Calculated properties

GW (G0W0 from PBE) run on Bi2Se2Te (R3m), +1% biaxial strain in the (0001) plane finished: computed minimum direct band gap = 0.614 eV [experiment: unstrained Bi2Se2Te (alloy, R-3m): band gap = 0.25 eV (ARPES at 10-80 K)]
HSE06 run on KBrCl₆ (C2/m, No. 12), [100], [010] shear strain component = +3% (remark: doubtful: the step to a band edge, which was taken from another method's bands, may not hold here) finished: computed minimum direct band gap = 3.124 eV